Q: What does DFT-PBEsol give for Pb2Sn2HgTe5 (P1)?
A: The density of states within about 0.2 eV of the Fermi energy is 0.266 states/eV per atom.

Task: estimate the DFT (LDA) result for Ru5Mo (Cmmm) (at p = 6 GPa).
Answer: density of states within about 0.2 eV of the Fermi energy 1.032 states/eV per atom

Q: What does DFT-PBEsol give for Sn4AlLi3La2 (P-4m2) (using the La2Ag3AlSn4 cell parameters)?
A: The density of states within about 0.2 eV of the Fermi energy is 0.144 states/eV per atom.

Q: What does mBJ give for PbLa2SrO6 (R-3)?
A: The hole effective mass m_h* harmonically averaged over directions is 1.253 m_0.

Q: What does DFT-PBEsol give for ULa6O12 (R-3)?
A: The theoretical energy gap is 2.03 eV.

Task: estimate the DFT (r2SCAN) result for SnY4Te4 (C2/m) ((100) in-plane biaxial strain of +0.75%).
Answer: volume per atom 33.5 A^3/atom

Q: What does DFT-PBEsol give for BaCaZr2O6 (Amm2)?
A: The volume per atom is 14.3 A^3/atom.

Q: What does DFT (r2SCAN) give for Pd8Hf (I4/mmm)?
A: The volume per atom is 15.3 A^3/atom.

Task: estimate the evGW0@r2SCAN result for MoSr3O6 (C2/m) (-2.25% axial strain in the [010] direction).
Answer: theoretical energy gap 4.22 eV

Task: estimate the hybrid DFT (HSE06) result for Sc4SbTe3 (Pmmm).
Answer: theoretical energy gap 0.00 eV

Q: What does DFT (LDA) give for NiCo5Ru2 (I4/mmm)?
A: The volume per atom is 10.7 A^3/atom.

Task: estimate the PET-MAD-S 1.6+D3(BJ) (machine-learned potential) result for MgHgZnS3 (P3m1).
Answer: volume per atom 22.3 A^3/atom

Task: estimate the DFT (LDA) result for C9H3Cl2NO2S (C2/c).
Answer: theoretical minimum direct band gap 2.553 eV

Q: What does DFT (LDA) give for C6H14P4O4Te2 (P-1) (remark: doubtful)?
A: The hole effective mass m_h* harmonically averaged over directions is 2.114 m_0.

Q: What does DFT (r2SCAN) give for SnZr3NbO10 (R3m)?
A: The E_f is -3.09 eV per atom.

Task: estimate the r2SCAN+D3(BJ) result for SnCs2Cl3Br (I4mm).
Answer: electron effective mass m* 0.26 m_0

Task: estimate the GW (G₀W₀@r2SCAN) result for Ga4B3As7 (R3m) (biaxially strained by +2% in the (0001) plane, cell otherwise fixed).
Answer: theoretical energy gap 0.78 eV

Q: What does DFT (r2SCAN) give for Pb2LaNbO6 (C2/m)?
A: The compression modulus is 97 GPa.

Task: estimate the r2SCAN+D3(BJ) result for Ge2C3 (Imma).
Answer: theoretical energy gap 0.00 eV

Task: estimate the PET-OMat-S (machine-learned potential) result for Zr2PtIr3Si4 (P-4m2).
Answer: compression modulus 200 GPa

Q: What does HSE06+D3 give for ZrTeSe4 (C2/m) ((100) in-plane biaxial strain of -3%)?
A: The longest Te–neighbour distance in the first coordination sphere is 2.743 Å and the lattice strain Δd/d_0 of the (100) planes is 1.710 %.

Task: estimate the DFT (r2SCAN) result for W2Cr5 (I4/mmm).
Answer: volume per atom 12.7 A^3/atom

Q: What does DFT (r2SCAN) give for Pr2HfN2S2 (I4/mmm)?
A: The magnetic moment is 0.57 Bohr magnetons per atom.

Q: What does DD-r2SCANH give for CsPdO6Br (P312)?
A: The theoretical energy gap is 3.87 eV.

Task: estimate the PET-OMat-S (machine-learned potential) result for SnAlPd6 (Amm2).
Answer: volume per atom 15.7 A^3/atom

Task: estimate the DFT (r2SCAN) result for VZrCN (P4mm) (on the lattice of TiZrCN).
Answer: theoretical energy gap 0.00 eV

Task: estimate the DFT-PBEsol result for tetragonal CaTiO3 (I4/mcm) (+1.6% uniaxial strain along [100]).
Answer: volume per atom 11.2 A^3/atom
Experiment gives unstrained CaTiO3 (I4/mcm) a volume of 11.76 Å³/atom (298 K, diffraction).

Q: What does r2SCAN+rVV10 give for NbZrC (P-3m1)?
A: The density of states within about 0.4 eV of the Fermi energy is 0.647 states/eV per atom.

Q: What does hybrid DFT (HSE06) give for In4Ag (R-3m) (remark: doubtful: it includes the strain energy of another functional's geometry)?
A: The E_f is 0.01 eV per atom.

Task: estimate the DFT (r2SCAN) result for Ga2CoTa (Cmcm).
Answer: E_f -0.18 eV per atom

Q: What does SevenNet-0 (machine-learned potential) give for SnMg2F6 (P-62m) (remark: without LO-TO splitting)?
A: The maximum zone-center phonon frequency (no LO-TO splitting) is 413 cm⁻¹.

Q: What does DFT-PBEsol give for Zn4Pb4Se7Te (P3m1)?
A: The volume per atom is 29.4 A^3/atom.